Computed values

AgPtCuAl5 (space group P4mm, No. 99) | HSE06 | calculated energy band gap: 0.0 eV
CoSn4 (space group Ccce, No. 68), using the AuSn4 cell parameters | PBEsol | DOS near EF (about ±0.2 eV): 0.584 states/eV per atom
Sr2FeTaO6 (space group P4/mmm, No. 123) | mBEEF | V/N: 13 Å³ per atom; vs expt.: Sr2FeTaO6 (P21/c): volume 12.57 Å³/atom (diffraction)
SnV3S5Te3 (space group P3m1, No. 156) | LDA | net spin moment: 0.2 μB/atom